Computed values

Q: What does DFT (r2SCAN) give for the (110) surface of Bi₃Ca₂Sr₂K₃F₂₀ in Amm2?
A: The surface energy is 0.47 J/m^2.

Q: What does hybrid DFT (HSE06) give for BaHo₃(OH)₁₀F·H₂O in P1 (remark: 4f levels left out)?
A: The theoretical VBM–CBM gap is 6.27 eV.

Experimentally, FeAsO4 (P21/c) has an ordered moment of 4.01 μB (for Fe, 4.2 K, time-of-flight neutron powder diffraction).
Q: What does r2SCAN+U give for ferric arsenate in P3₁21?
A: The maximum atomic magnetic moment μ_max is 3.84 Bohr magnetons, the volume magnetization μ_0M is 0.00 T and the lowest energy among non-FM spin configurations, referenced to FM is -14 meV per magnetic atom.

Task: estimate the r2SCAN+rVV10 result for V₁₀S₂₁ in P1̄.
Answer: E_exfol 20.3 meV/Å^2